Simulation summary

According to r²SCAN+SOC, L10 PtCo (shear strain of +3.38% between the [100] and [001] directions) has an electronic density of states near the Fermi level (within about 0.2 eV) of 0.790 states/eV per atom, a max. atomic spin moment m_s of 2.144 Bohr magnetons and a max. abs. orbital moment on a single atom of 0.073 Bohr magnetons. Measurements on PtCo (P4/mmm) find an ordered moment of 1.7 μB (for Co, on a powder). At the MACE-MPA-0+D3(BJ) (machine-learned potential) level, chalcopyrite AlAgS₂ (under an applied pressure of 3 GPa) shows an average volume per atom of 20.0 Å³/atom. Measurements on AlAgS2 (I-42d) at ambient pressure find a volume of 20.80 Å³/atom (diffraction). At the r²SCAN-L level, orthorhombic Bi₄AuPd₅ in No. 71 (shear strain of +2.25% between the [010] and [001] directions) shows an electronic density of states near the Fermi level (within about 0.2 eV) of 0.466 states/eV per atom. At the r²SCAN+rVV10 level, Hf2ZrSnS8 in P2/m shows a direction-averaged hole mass m_h (harmonic mean) of 0.837 m_e. At the PBEsol level, rhombohedral Ru₂TaZrBa₄O₁₂ in No. 166 shows a computed energy band gap of 0.00 eV. At the r²SCAN level, orthorhombic Cu₃IrTa₄ in No. 47 (under uniaxial strain of +2.25% in the [010] direction, other dimensions fixed) shows an electronic density of states near the Fermi level (within about 0.2 eV) of 0.746 states/eV per atom, a strain energy per atom of 5.783 meV atom⁻¹ and a longitudinal stress in uniaxial tension (+) or compression (−) of 5.479 GPa. At the PBEsol level, tetragonal GaCo₄Mn₃ in No. 123 shows a computed energy band gap of 0.00 eV. According to r²SCAN+D3(BJ), tetragonal Pt₄YCa₃ in No. 139 (uniaxial strain ∥ [001]: +0.75%) has an average volume per atom of 20.5 Å³/atom.